| Compound | Space group | System | measured | Functional | Remark | Result |
|---|---|---|---|---|---|---|
| Cu3PSSe3 | Cm | - | - | HSE06 hybrid DFT | - | computed widest gap near the Fermi level 1.474 eV; computed gap between filled and empty levels 1.474 eV |
| RuAl2 | Fddd | - | - | PBEsol+DMFT | - | largest lasting moment of a d shell in the paramagnet 0.009 μB; largest instantaneous moment of a d shell 1.405 μB |
| La2Fe2GeSi | P4mm | neutral Ge vacancy, 24-atom cell, from the pure elements | - | vdW-DF-C09 | doubtful: it includes the strain energy of another functional's geometry | formation energy 4.05 eV |
| WCr2 | I4/mmm | - | - | r2SCAN meta-GGA | - | density of states within about 0.2 eV of the Fermi level 0.567 states/eV per atom; mean Fermi velocity 5.252 10⁵ m/s |
| Mg2ScPd(110) surface | F-43m | 9.4-Å-thick slab | - | DFT-LDA | doubtful: it includes the strain energy of another functional's geometry | surface energy 1.11 J/m2 |
| Ta10Nb(001) surface | C2/m | 21.3-Å-thick slab | - | r2SCAN meta-GGA | - | density of states within about 0.2 eV of the Fermi level 1.187 states/eV per atom |
| WMoAl2N4 | P3m1 | substitutional B impurity at the N site (next to 4 Al), 1 out of 16 | - | N12 | doubtful: it includes the strain energy of another functional's geometry | substitution energy 6.89 eV |
| MoMnGaC | P6_3mc | - | - | DFT-LDA | - | density of states within about 0.4 eV of the Fermi level 0.505 states/eV per atom; spin polarisation near the Fermi level -36.44 %; largest spin moment on one atom 2.234 μB |
| Sn2GeSi3N8 | Cc | - | - | DFT (PBEsol) | - | bulk modulus 171 GPa |
| Zr5Ge4 | P6_3/mcm | - | - | DFT (PBEsol) | - | density of states within about 0.4 eV of the Fermi level 0.523 states/eV per atom |
| Ti4TaRu3Cu2 | Cm | neutral Ta-on-Ti antisite (site 4 of 4), 30-atom cell, from the pure elements | - | HSE06 hybrid DFT | doubtful: it includes the strain energy of another functional's geometry | formation energy 0.68 eV |
| MgBe5NiO8 | Immm | - | - | HSE06 hybrid DFT | - | volume 7.1 Å³/atom |
| ThCr2Si2-type RbCo2Se2(101) surface | I4/mmm | 11.0-Å-thick slab | - | HSE06 hybrid DFT | doubtful | electron affinity 3.87 eV |
| TaIrSi | Pnma | Bi substituting for Ir, 1 in 8 | - | optB86b-vdW | - | density of states within about 0.4 eV of the Fermi level 0.445 states/eV per atom |
| ZrTi2Sn2Se10 | C2/m | freestanding sheet, 1-layer | - | r²SCAN+D3(BJ) | - | ionization energy 5.87 eV |
| Sr5Al5Sn | P-6m2 | substitutional Hg impurity at the Al site (3-fold site), 1 out of 20 | - | DFT (PBEsol) | - | density of states within about 0.4 eV of the Fermi level 0.428 states/eV per atom |
| RuAsO4 | I4_1md | neutral vacancy on the Ru sublattice, cell size N_atoms = 24 | - | r2SCAN meta-GGA | - | density of states within about 0.4 eV of the Fermi level 0.366 states/eV per atom |
| ScIn2GaN4(010) surface | Cm | 8.0-Å-thick slab | - | HISS | - | electron affinity 4.25 eV |
| PbBrI | Pnma | - | - | DFT-LDA | - | computed band gap 2.39 eV |
| Sr6Sb3O2(101) surface | I4/mmm | 9.7-Å-thick slab | - | DFT (PBEsol) | - | density of states within about 0.2 eV of the Fermi level 0.746 states/eV per atom |
| In4As3Sb | Pmm2 | substitutional S impurity at the As site (site 2 of 2), 1 out of 12 | - | PET-OMAD-S+D3(BJ) (machine-learned potential) | - | substitution energy -0.78 eV |
| SrSc4Zn5 | - | (110) film, about 7 Å thick (on the ordered crystal's own axes), with Na for the outermost Sr | - | r2SCAN meta-GGA | - | density of states within about 0.2 eV of the Fermi level 0.870 states/eV per atom |
| VMoSi(10-10) surface | P-62m | 11.5-Å-thick slab | - | HSE06 hybrid DFT | doubtful: it includes the strain energy of another functional's geometry | surface energy 2.66 J/m2 |
| Ta4AuSiC2 | P-6m2 | (11-20) surface, 4.8 Å film | - | DFT (PBEsol) | - | surface energy 2.72 J/m2 |
| Sn2GeSi | Cm | neutral vacancy on the Sn sublattice (next to 3 Ge and 1 Sn), cell size N_atoms = 24 | - | optB88-vdW | - | density of states within about 0.4 eV of the Fermi level 0.192 states/eV per atom |
| Zr2NiGe2 | C2/m | substitutional Fe impurity at the Ni site, 1 out of 6 | - | r2SCAN meta-GGA | - | density of states within about 0.4 eV of the Fermi level 0.505 states/eV per atom |
| MgScS2(11-20) surface | R-3m | 9.0-Å-thick slab | - | r²SCAN+rVV10 | - | surface energy 1.22 J/m2 |
| PrCd2 | P6/mmm | - | a = 5.043, c = 3.455 Å (single crystal, single-crystal X-ray diffraction) | DFT (PBEsol) | - | lattice constant a 5.103 Å; lattice constant c 3.065 Å; density 8.788 g/cm³; mean distance to the nearest neighbour 2.986 Å; shortest distance between two atoms 2.946 Å |
| Ti5WRu6 | Immm | - | - | HSE06 hybrid DFT | - | density of states within about 0.4 eV of the Fermi level 0.377 states/eV per atom |
| ditin trioxide | R-3 | freestanding sheet, 2L | - | optB86b-vdW | - | ionization energy 5.50 eV |
| A15 Mo3Pt | Pm-3n | W substituting for Mo, 1 in 24 | - | rMS-RPBEl | doubtful: it includes the strain energy of another functional's geometry | substitution energy 0.12 eV |
| VW3N4 | Imm2 | - | - | SevenNet-l3i5 (machine-learned potential) | - | volume 10.1 Å³/atom |